Crystal; Symmetry; System; Method; Remark; Result; experimental value
CsCl-type SbIn; -; -; DFT (PBE); -; volume 27.5 Å³ per atom; SbIn (F-43m): volume 33.85 Å³/atom (diffraction)
Sn₄S₇Se; Cm; +1% uniaxial strain along [001]; PBE+D3(BJ); -; computed band gap 1.01 eV; -
DyCr₂BAs; Cmcm; -; DFT (PBE); -; volume 14.9 Å³ per atom; -
Sc₃InAlN₅; Cm; +2.4% biaxial strain in the (100) plane; SevenNet-l3i5+D3(BJ) (machine-learned potential); -; "energy relative to the unstrained cell 15.28 meV/atom; mean in-plane stress, positive in tension 8.998 GPa"; -
LaPt₂GeSn; Pmm2; +3% uniaxial strain along [001]; DFT (PBEsol); -; longest distance from Ge to its first shell of neighbours 2.622 Å; -
Hf₅TaN₆; P2/m; -; vdW-DF-cx; -; computed band gap 0.00 eV; -
Sn₂Sb₂SeTe₄; Cm; -; DFT (PBEsol); -; volume 31.4 Å³ per atom; -
Bi₂P₂SeS₃Te₂; -; freestanding sheet; revPBE; doubtful; electron affinity 4.93 eV; -
BaAu₂; P6/mmm; -; PET-OMat-S (machine-learned potential); -; formation energy -0.76 eV per atom; -
Mn₅Ga₃Al₂; C2/m; -; DFT (PBE); -; "lattice constant a 8.201 Å; lattice constant b 3.834 Å; lattice constant c 8.483 Å; density 6.703 g/cm³; mean distance to the nearest neighbour 2.627 Å; β of the conventional cell 92.59 °"; -
Ta2MoC3; C2/m; +0.75% uniaxial strain along [001]; DFT (PBEsol); -; "density of states within about 0.4 eV of the Fermi level 0.398 states/eV per atom; energy relative to the unstrained cell 0.883 meV/atom; uniaxial stress, positive in tension 3.602 GPa"; -
tantalum diselenide (TaSe₂); -; freestanding sheet; DFT (PBEsol); -; lowest optical phonon at the zone centre (negative if imaginary) 133.8 cm⁻¹; -
SrGaSnH; P3m1; on the lattice of SrGaGeH; DFT (PBE); -; lowest optical phonon at the zone centre (negative if imaginary) 125.1 cm⁻¹; -
Ga₂PAs; Cm; -; DFT (PBE); without LO-TO splitting; highest zone-center phonon 348 cm⁻¹; -
ScGaN₂; P3m1; -; DFT (PBE); -; "shear modulus (Hill average) 58.28 GPa; Young's modulus (Hill average) 154.2 GPa; elastic constant C11 242.4 GPa; elastic constant C12 106.3 GPa; elastic constant C13 105.5 GPa"; -
V4S7Se; R3m; -; DFT (PBEsol); doubtful: it includes the strain energy of another functional's geometry; formation energy -0.91 eV per atom; -
CaNi₂GaSi; I4mm; -; PET-OMat-S (machine-learned potential); -; formation energy -0.54 eV per atom; -
CoCu; Cmmm; -; r²SCAN+rVV10; -; magnetic moment 0.89 μB per atom; -
copper(II) fluoride (CuF₂); -; freestanding sheet; rSCAN; -; electron affinity 6.41 eV; -
L12 Mg₃Sn; -; -; DFT (PBE); -; volume 22.8 Å³ per atom; -
indium monosulfide (InS); -; freestanding sheet, +1.5% biaxial strain in its plane; PBEsol+D3; -; electron affinity 4.56 eV; -
niobium (Nb); -; at 9 GPa; DFT (PBEsol); -; "lattice constant a 3.222 Å; density 9.222 g/cm³; mean distance to the nearest neighbour 2.791 Å; shortest distance from Nb to its first shell of neighbours 2.791 Å; longest distance from Nb to its first shell of neighbours 2.791 Å; change in volume -4.360 %"; "Nb (Im-3m) at ambient pressure: density 8.57 g/cm³ (at STP); Nb (cubic, Im-3m) at ambient pressure: a = 3.301 Å"
WMnCo₂P₂; Pmn2₁; -; MACE-MPA-0 (machine-learned potential); -; formation energy -0.55 eV per atom; -
PdPtGe; Amm2; +3.6% shear strain between [010] and [001]; PET-MAD-S 1.6 (machine-learned potential); -; "energy relative to the unstrained cell 1.255 meV/atom; shear stress 0.759 GPa"; -
Li₂BiSbO₆; P4/m; -; WC; doubtful: it includes the strain energy of another functional's geometry; formation energy -1.16 eV per atom; -
SnSiO4; P2; on the lattice of TiSiO4; DFT (PBE); doubtful; hole mass (harmonic mean over directions) 5.186 m_e; -
Si₂GeO₆; C222; +2% biaxial strain in the (100) plane; rigid-ion Morse (force field); -; "energy relative to the unstrained cell 7.165 meV/atom; mean in-plane stress, positive in tension 3.865 GPa"; -
Pt₃Pb₂TeS; R3m; -1% uniaxial strain along [0001]; DFT (PBE); doubtful; density of states within about 0.2 eV of the Fermi level 0.266 states/eV per atom; -
ZrPbSi₂Ge₄; Pm; -; DFT (PBE); -; "density 5.841 g/cm³; mean distance to the nearest neighbour 2.571 Å; lattice constant a 7.079 Å; lattice constant b 3.966 Å; lattice constant c 13.13 Å; β of the conventional cell 95.96 °"; -
MnRuPt3Ni3; P4mm; +3% biaxial strain in the (001) plane; DFT (r2SCAN); -; "density of states within about 0.2 eV of the Fermi level 0.651 states/eV per atom; spin polarisation near the Fermi level -46.26 %; largest spin moment on one atom 3.965 μB"; -
geikielite (magnesium titanate); R3̄; -; DFT (PBE); -; computed band gap 3.65 eV; band gap 3.7 eV (298 K)
WMo₅; P4/mmm; -2.4% uniaxial strain along [001], other dimensions held; DFT-LDA; -; "density of states within about 0.2 eV of the Fermi level 0.572 states/eV per atom; energy relative to the unstrained cell 15.37 meV/atom; uniaxial stress, positive in tension -13.76 GPa"; -